## KSc4B4O2N (space group P-3m1)
r²SCAN results
bulk modulus B: 158 GPa

## MgVO2 (space group P4/mmm), temperature: 300
Boltzmann equation in r²SCAN+U results
remark: without scattering by spins
κl,avg at room temperature from r²SCAN+U: 41.1 W/mK
lattice thermal conductivity along the least conductive direction at room temperature (BTE, r2SCAN+U): 35.80 W/mK
κL,max/κL,min at room temperature from the r²SCAN+U phonon BTE: 1.22

## bismuth niobate (BiNbO4) (space group Pnna)
HSE06 results
calculated bandgap energy: 4.35 eV
lab value: band gap 3.08 eV (powder, diffuse reflectance)

## HfSi2 (space group Fddd)
PBEsol results
volume: 15.7 Å^3/atom
lab value: HfSi2 (Cmcm): volume 16.23 Å³/atom (diffraction)

## aluminum nitride (AlN) (space group P3m1), spin-restricted
r²SCAN results
volume: 10.3 Å^3/atom
lab value: AlN (P63mc): volume 10.43 Å³/atom (diffraction)

## Y2Bi4O8Te (001) surface (space group P4/mmm)
r²SCAN results
ionisation energy: 5.09 eV

## C2/c ferrous metasilicate clinopyroxene
r²SCAN+U results
bulk modulus B: 84 GPa
lab value: bulk modulus 113 GPa (clinoferrosilite, C2/c, single crystal, isothermal, third-order Birch-Murnaghan fit, high-pressure phase extrapolated to zero pressure, high-pressure single-crystal XRD)

## MnTcN (space group P6_3mc)
r²SCAN results
E_f: -0.29 eV/atom

## Sr4Hf2Ta9Fe10Sb11S4 (space group I-4m2), gap: HSE06, wavelength: 365, period: 100, width: 30, height: 150
Meep, on r²SCAN results
extinction ratio of the wire grid at 365 nm: 33.2 dB
wire-grid transmission for the passed polarisation at 365 nm: 64 %

## Ag2CuTaTe4 (space group P-42m), temperature: 300
r²SCAN results
lattice thermal conductivity along the c axis at room temperature (BTE, r2SCAN): 3.22 W/mK

## Pb5Ti5O14 (space group P1)
r²SCAN+U results
density: 7.41 g/cm^3
energy relative to the most stable decomposition products: 108 meV atom⁻¹

## ScTiN2 (space group R-3m)
r²SCAN results
optical transmission window width above the lowest-energy plasmon: 0.00 eV
photon-energy span of the hyperbolic band: 0.00 eV
C* value in CIELAB colour space: 5
lightness index L*: 51
a*: 5
b*: 1